Formula, Space group, Case, Theory, Remark, Result, experimental value
trigonal RuMo7N8, No. 164, -, PBE, doubtful: it includes the strain energy of another functional's geometry, energy of formation -0.48 eV per atom, -
GaN, -, -, MACE-MPA-0+D3(BJ) (machine-learned potential), -, energy of formation -0.64 eV per atom, "formation enthalpy -37.7 kcal/mol, or -0.817 eV/atom (N2 equilibrium pressure)"
marcasite-type CuSe2(100) surface, -, 12.7 Å thick, PBE, -, mean distance to the nearest neighbour 2.409 Å; distance between the film's outermost nuclei 11.98 Å; shortest distance between two atoms 2.367 Å, -
monoclinic CdZn4Mg3S8, No. 6, -, HSE06, -, calculated band gap 3.45 eV, -
4H-SnS2, No. 186, "2D sheet, 2 monolayers", HSE06, -, calculated band gap 2.29 eV, "bulk SnS2 (4-layer polytype, P63mc): band gap 2.22 eV (optical absorption)"
Janus SnSSe, P3m1, "sheet, 3 layers", HSE06@PBE, doubtful, ionization potential 6.82 eV, -
CaCu5-type Cu5La, -, -, PBEsol, -, energy of formation -0.13 eV per atom, formation enthalpy -75.7 kJ/mol (298 K)
2H-VS2, No. 194, "2D sheet, 1-layer-thick film", LDA, -, net moment 0.24 μB per atom, -
ZrTiSi2, Pmc21, "(010) surface, 5.1 Å film", PBEsol, -, surface energy 2.50 J/m², -
MoCo3, Pm-3m, "(111) surface, 6.1 Å film", PBEsol, -, net moment 0.37 μB per atom, -
cubic Zn13Sr, No. 226, "Au substitutional on Zn (Au_Zn) (12-fold site), substitution level 1/26", PBEsol, -, lattice constant a 12.11 Å; mean distance from the doped site to its 12 nearest neighbours 2.666 Å; change in volume per atom 1.698 %, -
trigonal Zn2SSe, No. 156, "neutral Zn vacancy (V_Zn) (next to 1 S and 3 Se), 36-atom host supercell, chemical potentials taken from the elemental phases", PBEsol, -, defect formation energy 3.20 eV, -
orthorhombic Sn2GeSiO8, No. 35, "neutral O vacancy (V_O) (site 1 of 4), 24-atom host supercell, chemical potentials taken from the elemental phases", SCAN, doubtful: it includes the strain energy of another functional's geometry, defect formation energy 4.63 eV, -
GaInTe2, -, "Zn substitutional on Ga (Zn_Ga) in a sheet, substitution level 1/9", PBEsol, -, lattice constant a 4.183 Å; height between the outermost atoms 5.307 Å; mean distance from the doped site to its 4 nearest neighbours 2.637 Å; change in area per atom 0.845 %, -
trigonal CrPdSb2(10-10) surface, No. 164, 3.5 Å thick, PBEsol, -, net moment 1.01 μB per atom, -
monoclinic BaNCSCl(010) surface, No. 11, 9.3 Å thick, LAK, -, electron affinity 1.39 eV, -